Calculated properties

When Pt4Ni4Ga in I4/mmm is calculated with GAM, the magnetic moment is 0.35 Bohr magnetons per atom. When a (110) slab of iron tetranitride in P-1, No. 2 (7.1 Å slab) is calculated with DFT-PBEsol, the magnetic moment is 0.00 Bohr magnetons per atom. We ran DFT-PBEsol on a (101) slab of LaCo2As2 in I4/mmm, No. 139 (11.2 Å slab) and found that its magnetic moment is 0.17 Bohr magnetons per atom. When a (110) slab of Mn2GaGe in I4mm, No. 107 (3.8 Å slab) is calculated with DFT-HSE06, the magnetic moment is 1.92 Bohr magnetons per atom. When a (001)-oriented film of Fe5Ni6Ge (≈10-Å-thick layer with the outermost Fe substituted by Mn, indices in the ordered crystal's lattice basis) is calculated with DFT-PBEsol, the magnetic moment is 1.52 Bohr magnetons per atom. When MnCo4 in P-1 is calculated with DFT-PBEsol, the magnetic moment is 1.84 Bohr magnetons per atom. We ran PBEsol+SOC on EuPtGe3 in I4mm, No. 107 and found that its magnetic moment is 1.34 Bohr magnetons per atom. In the lab, it shows a saturation moment per atom of 1.3 μB (BaNiSn3-type tetragonal, single crystal, in a saturating field, 1.85 K, magnetisation). We ran DFT-r2SCAN on the (10-11) surface of YCr6Ge6 in P6/mmm (7.7 Å film) (remark: doubtful) and found that its magnetic moment is 0.58 Bohr magnetons per atom. When a (001) slab of VNbO4 in I4_1/a, No. 88 (5.1 Å slab) is calculated with WC, the magnetic moment is 0.33 Bohr magnetons per atom. We ran GAM on the (11-20) surface of MnFe4Co in P3m1 (7.3 Å film) and found that its magnetic moment is 2.65 Bohr magnetons per atom. When PuB2C in R-3m, No. 166 is calculated with DFT (LDA), the magnetic moment is 1.12 Bohr magnetons per atom. We ran DFT-PBEsol on K2VBr6 in Fm-3m and found that its magnetic moment is 0.11 Bohr magnetons per atom. We ran DFT (LDA) on SrMnSi in P4/nmm, No. 129 and found that its magnetic moment is 0.67 Bohr magnetons per atom. When RhNi3 in Pmmn is calculated with r2SCAN+rVV10, the magnetic moment is 0.87 Bohr magnetons per atom. We ran mBEEF on a (100) slab of NpPd2Ge2 in I4/mmm, No. 139 (4.1 Å slab) and found that its magnetic moment is 0.85 Bohr magnetons per atom. We ran DFT-HSE06 on a (001) slab of HfVO4 in P2_1/c, No. 14 (4.9 Å slab) and found that its magnetic moment is 0.17 Bohr magnetons per atom. When Li2ReBr6 in P-31m is calculated with rVV10 (remark: not the ground state), the magnetic moment is 0.33 Bohr magnetons per atom. We ran DFT-HSE06 on a (100) slab of Ba2Fe2OSe2F2 in I4/mmm, No. 139 (6.2 Å slab) and found that its magnetic moment is 0.81 Bohr magnetons per atom. When NpOSe in P4/nmm is calculated with DFT-r2SCAN, the magnetic moment is 1.00 Bohr magnetons per atom. We ran DFT-HSE06 on a (110)-oriented film of MnFe2PdNi2 (thickness ≈ 7 Å, Pt substituted for the outermost Mn) and found that its magnetic moment is 1.76 Bohr magnetons per atom. We ran WC on the (110) surface of Ca2RuRhO6 in C2/m (5.9 Å film) and found that its magnetic moment is 0.10 Bohr magnetons per atom. We ran PBEsol+SOC on ErCuGe in P6_3mc, No. 186 and found that its magnetic moment is 0.84 Bohr magnetons per atom. We ran BEEF-vdW on a (100) slab of TaCo3 in I4/mmm, No. 139 (5.4 Å slab) and found that its magnetic moment is 0.68 Bohr magnetons per atom. When Fe4Co6NiPd5 in P-1, No. 2 is calculated with HISS, the magnetic moment is 1.69 Bohr magnetons per atom. When a (100) slab of Mn2AlSi in I4/mmm, No. 139 (3.7 Å slab) is calculated with r2SCAN+rVV10, the magnetic moment is 1.76 Bohr magnetons per atom. When a (100) slab of TaCo5 in Cmmm, No. 65 (7.1 Å slab) is calculated with DFT (LDA), the magnetic moment is 0.89 Bohr magnetons per atom. We ran optB88-vdW on MnFePt6Ni in Fmm2, No. 42 and found that its magnetic moment is 0.98 Bohr magnetons per atom. We ran DFT-HSE06 on a (100) slab of orthorhombic europium(III) fluoride (9.9 Å slab) and found that its magnetic moment is 1.50 Bohr magnetons per atom. When Co3Cu4 in R3m, No. 160 is calculated with DFT-r2SCAN, the magnetic moment is 0.77 Bohr magnetons per atom. We ran DFT-PBEsol on a (100) slab of CoNiCu in P4/nmm, No. 129 (4.9 Å slab) and found that its magnetic moment is 0.77 Bohr magnetons per atom. When Pu2Pt2In in P4/mbm is calculated with r2SCAN+SOC (remark: not the ground state), the magnetic moment is 1.96 Bohr magnetons per atom. When a (111) slab of Mn2Rh6B in Fm-3m, No. 225 (17.9 Å slab) is calculated with DFT-HSE06, the magnetic moment is 1.13 Bohr magnetons per atom.